Simulation summary

When GeTe (Fm-3m) at ambient pressure is measured, the volume is 26.81 Å³/atom (diffraction). We ran rev-vdW-DF2 on gamma-germanium telluride in No. 62 (under 1 GPa) and found that its volume is 26.3 Å³ per atom.

In the lab, VRu (Pm-3m) shows a volume of 13.50 Å³/atom (diffraction). When B2 VRu in No. 221 is calculated with r²SCAN, the volume is 13.3 Å³ per atom.